Simulation summary

| Compound | Space group | Case | Method | Remark | Result | lab value |
|---|---|---|---|---|---|---|
| Ni4Cu5Ru3 | P3m1 | - | MACE-MPA-0 (machine-learned potential) | - | formation enthalpy 0.26 eV/atom | - |
| PdB2F8 | C2/m | - | rev-vdW-DF2 | - | lattice constant c 4.791 Å; D_calc 3.294 g/cm³; mean NN distance 1.463 Å; conventional-cell β 107.8 ° | - |
| GdI3O9 | P21/c | - | HSE06 hybrid DFT | - | mean atomic volume 16.0 Å³/atom | volume 15.49 Å³/atom (diffraction) |
| V2WRu3Si3 | Amm2 | - | DFT (PBEsol) | - | mean atomic volume 13.5 Å³/atom | - |
| Li2InBS4 | Ama2 | - | r2SCAN meta-GGA | - | formation enthalpy -0.97 eV/atom | - |
| CSe2 (carbon diselenide) | Cmce | external pressure of 2 GPa | HSE06+D3 | - | mean atomic volume 25.6 Å³/atom | - |
| Lu3Rh2Pt | P4/mmm | - | HSE03 | - | theoretical electronic band gap 0.00 eV | - |
| SiSe2 | P21/c | on the lattice of SiS2 | HSE06 hybrid DFT | - | theoretical electronic band gap 2.51 eV | unstrained SiSe2 (phase not stated): band gap 2.4 eV |
| PdSi4 | Ccce | - | MACE-MPA-0 (machine-learned potential) | doubtful: it relaxed to a cell whose proportions differ from the given one's by over 8% | mean atomic volume 15.5 Å³/atom | - |
| MoSi2C3 | Cmc21 | - | DFT (PBEsol) | - | theoretical electronic band gap 0.00 eV | - |
| Ba2HfZrF12 | C222 | biaxially strained by +1% in the (100) plane | r2SCAN meta-GGA | - | mean atomic volume 15.1 Å³/atom | - |
| Ba2CoZnN2 | Pmmm | - | PET-OMat-S (machine-learned potential) | - | θD^el 291.9 K | - |
| BaVO2H | P4/mmm | - | DFT (PBEsol) | - | mean density of states in a window of roughly ±0.4 eV centred on EF 0.484 states/eV per atom; highest spin magnetic moment among all atomic sites 1.271 Bohr magnetons | - |
| TaPtSi | P-62m | - | DFT (PBEsol) | without LO-TO splitting | maximum zone-center phonon frequency (no LO-TO splitting) 422 cm⁻¹ | - |
| Fe2CoNiB4 | Pm | Pm ordering | r2SCAN meta-GGA | - | net spin moment 0.27 Bohr magnetons per atom | - |
| RbZn4As3 | P4/mmm | +1% biaxial strain in (001), no Poisson relaxation | DFT (PBEsol) | - | mean NN distance 2.658 Å; minimum first-shell distance around As 2.497 Å; maximum distance from As to its first-shell neighbors 2.634 Å | - |
| Ba2Au5Sb2P | P-4m2 | - | rSCAN | doubtful | mean density of states in a window of roughly ±0.2 eV centred on EF 0.252 states/eV per atom | - |
| ordered CaAl1.5Ga2.5 | Pm | - | DFT-LDA | doubtful: it includes the strain energy of another functional's geometry | formation enthalpy -0.36 eV/atom | - |
| AuPd4 | Immm | - | EAM (force field) | without LO-TO splitting | maximum zone-center phonon frequency (no LO-TO splitting) 193 cm⁻¹ | - |
| MnCuNi2Al4 | P4/mmm | - | MACE-MPA-0 (machine-learned potential) | - | formation enthalpy -0.44 eV/atom | - |
| C2H6O6 | P21/c | at 6 GPa | optPBE-vdW | - | theoretical minimum direct energy gap 3.799 eV | - |
| CdCu7O8 | P3m1 | -0.5% biaxial strain in the (0001) plane | r2SCAN meta-GGA | - | mean atomic volume 11.7 Å³/atom | - |
| Cr4C3O | Cmmm | - | DFT (PBEsol) | - | longitudinal acoustic velocity (polycrystalline average) 8.265 km s⁻¹; transverse acoustic velocity vT in polycrystalline form 4.148 km s⁻¹; θD^el 679.5 K | - |
| CsO2Cl | Cmcm | biaxially strained by -1.5% in the (100) plane | r2SCAN meta-GGA | - | hole eff. mass (directional harmonic avg.) 2.102 m0 | - |